Calculated properties

crystal; symmetry; theory; volume [Å³ per atom]; observed
antimony triiodide; P-31m; rVV10; 41.5; SbI3 (R-3): volume 42.20 Å³/atom (diffraction)